DFT results

[GGA-PBEsol] Pt₂CuIn in I4/mmm: volume = 15.2 Å³ per atom
[GGA-PBEsol] La₄Co₂SiGe₃ in Cm: energy of formation = -0.67 eV per atom
[HSE06 hybrid DFT] Ba₂ZnSi₃ in Fmmm: density of states within about 0.4 eV of the Fermi level = 0.352 states/eV per atom
[r2SCAN meta-GGA] EuCd₂Sb₂ (0001) in P3̄m1, 14.9 Å film: surface energy = 0.40 J/m²
[PBEsol+SOC] β-Al₂TiO₅, Al-site Pd (PdAl), 25% Pd: net spin moment of the cell = 0.995 μB, largest spin moment on one atom = 0.556 μB, largest orbital moment on one atom, in size = 0.122 μB
[r2SCAN meta-GGA] Y₂PtNiC in P4/mmm, neutral Ni vacancy (VNi), 30-atom cell: mean outward shift of the defect site's first shell of neighbours = 0.056 Å, largest shift of a host atom = 0.067 Å
[r2SCAN meta-GGA] HfZr₃NbN₅ in I4mm, neutral Hf antisite on the Zr site (HfZr) (site 3 of 3), 50-atom cell (remark: doubtful: the cells may differ in a second way, such as a distortion that only some of them made, so their differences needn't come from the stated change): density of states within about 0.4 eV of the Fermi level = 0.289 states/eV per atom
[HSE12s] WMoSi2 in P4mm, Mn substituting for Mo, 1 in 8: density of states within about 0.4 eV of the Fermi level = 0.274 states/eV per atom
[HSE06 hybrid DFT] RbMgRhCl₆ in P312, Cl-site F (FCl), 1 in 18: lattice constant a = 6.267 Å, lattice constant c = 7.367 Å, mean distance from the doped site to its 2 nearest neighbours = 2.012 Å, change in volume per atom = -2.953 %
[optB88-vdW] InGa₅PAs₅ in Pm, Ga-site Al (AlGa) (site 4 of 5), 1 in 10: calculated widest gap near the Fermi level = 0.398 eV, calculated gap between filled and empty levels = 0.398 eV
[HISS] HfTiMoNi (110) in F4̄3m, 8.8 Å film: calculated band gap = 0.00 eV
[GGA-PBEsol] TiGeO₄ (100) in I4̄m2, 7.4 Å film: calculated smallest direct gap = 3.201 eV
[GGA-PBEsol] Sc₂ZrGa₉ in P4/mmm, neutral O at an interstitial site (Oᵢ), 24-atom cell: density of states within about 0.4 eV of the Fermi level = 0.372 states/eV per atom
[r2SCAN meta-GGA] CoPtNi₃Al₃ in Pm, neutral Al vacancy (VAl) (site 1 of 3), 24-atom cell: mean outward shift of the defect site's first shell of neighbours = -0.084 Å, largest shift of a host atom = 0.109 Å
[GGA-PBEsol] Pt₂Al in Pnma: bulk modulus = 229 GPa
[BLYP] Mg2PtGaO6 in R3, Cd substituting for Ga, 1 in 4: density of states within about 0.4 eV of the Fermi level = 0.471 states/eV per atom
[HSE06 hybrid DFT] RhAs₂ (001) in P2₁/c, 5.6 Å film: calculated band gap = 0.00 eV [expt.: bulk RhAs2 (P21/c): optical gap 1.15 eV (powder, 298 K, diffuse reflectance)]
[r2SCAN meta-GGA] TaW₆ (100) in I4/mmm, 6.3 Å film: calculated band gap = 0.00 eV
[rMS-RPBEl] CaAu2In in Fm-3m, Ga substituting for Au, 1 in 16: density of states within about 0.4 eV of the Fermi level = 0.364 states/eV per atom
[SOGGA] ZrPtSi2 in Cmcm, Ga substituting for Si (3-fold site), 1 in 36: density of states within about 0.4 eV of the Fermi level = 0.260 states/eV per atom
[PET-MAD-S 1.6 (machine-learned potential)] CuAuSn (110) in F4̄3m, 10.7 Å film: surface energy = 0.88 J/m²
[r2SCAN meta-GGA] Gd₃CuO₆ in P1̄: volume = 13.4 Å³ per atom
[r2SCAN+rVV10] Hf₄CoBi₂ in I4/mcm: volume = 22.0 Å³ per atom
[revPBE0] VMoO5 in P4/n: calculated gap between filled and empty levels = 3.294 eV, largest spin moment on one atom = 0.772 μB [expt.: ordered moment 0.41 μB (for V, 2 K, neutron powder diffraction)]